| Crystal | Space group | System | Method | Remark | Result | measured |
|---|---|---|---|---|---|---|
| Ga3AlP3Sb | P3m1 | -1.5% biaxial strain in the (10-10) plane | DFT (PBEsol) | - | V/N 21.8 A^3/atom | - |
| cubic perovskite SrNbO₃ | Pm3̄m, cubic | biaxial ε∥ = -2.25%, (110) plane | BLYP | - | density of states N(E) averaged over approximately EF ± 0.2 eV 0.256 states/eV per atom; energy difference ΔE with respect to the unstrained lattice 13.12 meV per atom; average of the two in-plane principal stresses (tension taken as positive) -6.757 GPa | - |
| Ru₇B₃ | P6₃mc, hexagonal | biaxial ε∥ = +1%, (101̄0) plane | r2SCAN meta-GGA | - | unit-cell parameter c 4.758 Å; ρ_calc 10.68 g/cc; average nearest-neighbor distance 2.136 Å; minimum distance from Ru to its nearest neighbors 2.123 Å; longest Ru bond length in the first coordination shell 2.222 Å; out-of-plane strain normal to (101̄0) -0.908 % | unstrained Ru7B3 (D10_2 (Fe3Th7 type), P63mc): a = 7.465, c = 4.715 Å; unstrained Ru7B3 (P63mc): density 10.789 g/cm³ (X-ray) |
| orthorhombic tridymite (silica) | C222₁, orthorhombic | - | DFT (PBEsol) | - | cell parameter a 4.984 Å; b 8.836 Å; unit-cell parameter c 8.319 Å; ρ_calc 2.179 g/cc; average nearest-neighbor distance 1.615 Å; minimum distance from Si to its nearest neighbors 1.610 Å | a = 5.034, b = 8.755, c = 8.212 Å (diffraction, on the paper's own axes), density 2.26 g/cm³ (α-tridymite, natural mineral) |
| InLa | Pm3̄m, cubic | constrained to the ThLa lattice | DFT (PBEsol) | - | compression modulus 39 GPa | - |
| Bi₂CoAlO₆ | P4/mmm, tetragonal | - | CHGNet 0.3.0 (machine-learned potential) | - | V/N 11.1 A^3/atom | - |
| TaNiAl2 | Fm-3m | - | DFT-LDA | - | V/N 13.9 A^3/atom | - |
| spinel ZnFe2O4 | Fd-3m | no spin | WC | - | computed band gap Eg 0.00 eV | ZnFe2O4 (Fd-3m): optical gap 1.9 eV |
| HfPtS₄ | P2/m, monoclinic | - | r2SCAN+D3(BJ) | - | minimum distance from S to its nearest neighbors 2.413 Å; longest S bond length in the first coordination shell 2.537 Å | - |
| CdZnSSe | P6̄m2, hexagonal | - | PET-MAD-S 1.6 (machine-learned potential) | doubtful: it includes the strain energy of another functional's geometry | E_f -0.50 eV per atom | - |
| CrTiNbN₃ | P3m1, trigonal | biaxial ε∥ = -1%, (0001) plane | DFT (PBE) | - | cell parameter a 3.000 Å; unit-cell parameter c 14.83 Å; ρ_calc 6.745 g/cc; average nearest-neighbor distance 2.108 Å; minimum distance from Cr to its nearest neighbors 2.057 Å; longest Cr bond length in the first coordination shell 2.095 Å | - |
| LiLa₂FeO₆ | R3̄, rhombohedral | biaxial ε∥ = +2.4%, (0001) plane | WC+U | - | net magnetization 0.30 Bohr magnetons per atom | - |
| Sn₂PbSi | R3m, rhombohedral | [0001] axis strained uniaxially by +2% | DFT (PBEsol) | - | density of states N(E) averaged over approximately EF ± 0.2 eV 0.135 states/eV per atom; energy difference ΔE with respect to the unstrained lattice 2.818 meV per atom; uniaxial stress σ (positive in tension) 1.415 GPa | - |
| CuGaSSe | P-3m1 | - | PET-MAD-S 1.6 (machine-learned potential) | doubtful: it includes the strain energy of another functional's geometry | E_f -0.29 eV per atom | - |
| Pb₂TiHfO₆ | P4/mmm, tetragonal | - | AM05 | doubtful | electron effective mass 0.71 m_e | - |
| Sn5Si2C3 | Cm | - | LAK | doubtful | density of states N(E) averaged over approximately EF ± 0.2 eV 0.323 states/eV per atom | - |